{"formula": "Sr2MnO2F2", "sg": "I4/mmm", "xc": "PBEsol", "remark": "not the ground state; doubtful: the run may have ended in a false, metastable or unconverged electronic or spin state; without LO-TO splitting", "highest Γ-point phonon frequency [cm⁻¹]": 478}
{"formula": "Mg2OS", "sg": "I-42d", "xc": "PBEsol", "calculated band gap Eg [eV]": 2.45}
{"formula": "MgLu2O4", "sg": "Cmce", "case": "on the lattice of MgLa2O4", "xc": "HSE06", "calculated band gap Eg [eV]": 4.35}
{"formula": "TiNiGe", "sg": "Pnma", "case": "-0.75% biaxial strain in the (001) plane", "xc": "HISS", "calculated band gap Eg [eV]": 0.00}
{"formula": "Sc2SeTe", "sg": "P63/mmc", "xc": "MACE-MPA-0 (machine-learned potential)", "formation energy per atom [eV per atom]": -1.33}
{"formula": "CoPt2Ni", "sg": "P2/m", "case": "+2.4% biaxial strain in the (001) plane, other dimensions held", "xc": "HSE06", "density of states within about 0.2 eV of the Fermi energy [states/eV per atom]": 0.326, "spin polarization near the Fermi level [%]": -11.35, "maximum local spin moment [μB]": 2.296, "ΔE vs. the undeformed cell [meV atom⁻¹]": 22.80, "average in-plane stress (σxx + σyy)/2 (tensile > 0) [GPa]": 10.30}
{"formula": "pyrophanite (MnTiO3)", "sg": "R-3", "xc": "r2SCAN", "cell volume per atom [A^3/atom]": 10.7, "observed": "volume 10.89 Å³/atom (diffraction)"}
{"formula": "BaAgSi3", "sg": "I4mm", "xc": "PBEsol", "lowest ω_opt(Γ) (< 0 if imaginary) [cm⁻¹]": 109.0, "phonon resistivity ρph perpendicular to c at T = 300 K [μΩ-cm]": 12.68, "ρph(300 K) along c [μΩ-cm]": 64.71, "electron-phonon coupling constant λ": 0.357, "mean free path le of conduction electrons at 300 K [nm]": 11.41}
{"formula": "Ga3AlSb3N", "sg": "Pmm2", "xc": "OFR2", "density of states within about 0.2 eV of the Fermi energy [states/eV per atom]": 0.103}
{"formula": "NiZnSi", "sg": "Pmmm", "xc": "AM05", "remark": "doubtful: it includes the strain energy of another functional's geometry", "formation energy per atom [eV per atom]": -0.24}
{"formula": "La2AgAuIn2Ga4", "sg": "C2", "case": "-1.6% biaxial strain in the (001) plane", "xc": "PBEsol", "density of states within about 0.2 eV of the Fermi energy [states/eV per atom]": 0.309, "ΔE vs. the undeformed cell [meV atom⁻¹]": 5.529, "average in-plane stress (σxx + σyy)/2 (tensile > 0) [GPa]": -2.642}
{"formula": "CoNi2Mn", "sg": "R-3m", "xc": "PBEsol+DMFT", "highest long-lived on-site d-electron moment in the paramagnetic (PM) phase [μB]": 3.173, "max. d-shell μ_inst [μB]": 3.429}
{"formula": "ScCu4In", "sg": "F-43m", "xc": "PET-OMat-S (machine-learned potential)", "remark": "without LO-TO splitting", "highest Γ-point phonon frequency [cm⁻¹]": 296}
{"formula": "Na2Mg2AsSb", "sg": "P4mm", "xc": "N12", "formation energy per atom [eV per atom]": -0.41}
{"formula": "MnCu4In", "sg": "F-43m", "case": "+1% uniaxial strain along [110]", "xc": "SCAN+rVV10", "net magnetic moment μ [μB per atom]": 0.70}
{"formula": "beta-cristobalite SiO2", "sg": "I-42d", "case": "+4.5% biaxial strain in the (100) plane, other dimensions held", "xc": "r2SCAN", "ΔE vs. the undeformed cell [meV atom⁻¹]": 20.11, "average in-plane stress (σxx + σyy)/2 (tensile > 0) [GPa]": 5.058}
{"formula": "InNbO4", "sg": "P2/c", "xc": "HSE06", "cell volume per atom [A^3/atom]": 12.0, "observed": "volume 11.96 Å³/atom (diffraction)"}
{"formula": "CaLa2Au", "sg": "R-3m", "xc": "r2SCAN", "formation energy per atom [eV per atom]": -0.31}
{"formula": "Sr3BiBr3", "sg": "Pm-3m", "xc": "PBEsol", "total (electronic + ionic) dielectric constant": 12.0}
{"formula": "Ti3RePd2", "sg": "P4/mmm", "xc": "r2SCAN", "cell volume per atom [A^3/atom]": 15.5}
{"formula": "ZrMoS4", "sg": "Pmmn", "case": "+3.6% uniaxial strain along [100]", "xc": "rVV10", "remark": "without LO-TO splitting", "highest Γ-point phonon frequency [cm⁻¹]": 363}
{"formula": "ZrRhPtPd", "sg": "Pmmm", "xc": "r2SCAN", "calculated density [g cm⁻³]": 13.05, "mean nearest-neighbor separation [Å]": 2.792, "a [Å]": 3.937, "unit-cell parameter b [Å]": 3.958, "c [Å]": 4.046, "mean Zr-site bond distance (CN = 12) [Å]": 2.815}
{"formula": "Ag", "sg": "Fm-3m", "xc": "PBEsol", "electron-phonon coupling constant λ": 0.123, "mean free path le of conduction electrons at 300 K [nm]": 53.10, "observed": "electron–phonon coupling constant 0.1 (point-contact (transport-like) lambda, free-electron model, point-contact spectroscopy)"}
{"formula": "KAuTe", "sg": "P63/mmc", "xc": "PBEsol", "calculated band gap Eg [eV]": 0.00}
{"formula": "V2In", "sg": "I4/mmm", "case": "+1.5% uniaxial strain along [001]", "xc": "r2SCAN", "calculated band gap Eg [eV]": 0.00}
{"formula": "SrClBr", "sg": "R-3m", "case": "+1% biaxial strain in the (11-20) plane, other dimensions held", "xc": "HLE17", "calculated band gap Eg [eV]": 6.18}
{"formula": "BeZnSn2N4", "sg": "I-4", "xc": "optPBE-vdW", "electron band mass [m0]": 0.09}
{"formula": "Cs2TeBr4I2", "sg": "C2/m", "xc": "PBEsol", "remark": "doubtful: it relaxed to a cell whose proportions differ from the given one's by over 8%", "bulk modulus [GPa]": 11}
{"formula": "cubic perovskite SrFeO3", "case": "-3% biaxial strain in the (110) plane", "xc": "PBEsol", "density of states within about 0.2 eV of the Fermi energy [states/eV per atom]": 0.225, "spin polarization near the Fermi level [%]": -32.67, "maximum local spin moment [μB]": 2.629, "ΔE vs. the undeformed cell [meV atom⁻¹]": 24.06, "average in-plane stress (σxx + σyy)/2 (tensile > 0) [GPa]": -12.02, "observed": "unstrained SrFeO3 (cubic perovskite, Pm-3m): ordered moment 2.7 μB (for Fe, 77 K, stoichiometric, helical order)"}
{"formula": "BaAgSeF", "sg": "P4/nmm", "case": "+3% uniaxial strain along [100]", "xc": "r2SCAN", "cell volume per atom [A^3/atom]": 22.7}
{"formula": "La3YO", "sg": "Pm-3m", "xc": "sX-LDA", "cell volume per atom [A^3/atom]": 26.9}
{"formula": "CsF2", "sg": "I4/mmm", "case": "+1.8% shear strain between [110] and [001]", "xc": "PBEsol", "density of states within about 0.2 eV of the Fermi energy [states/eV per atom]": 0.460, "average Fermi velocity [10⁵ m/s]": 4.979, "ΔE vs. the undeformed cell [meV atom⁻¹]": 0.201, "tangential stress [GPa]": 0.180}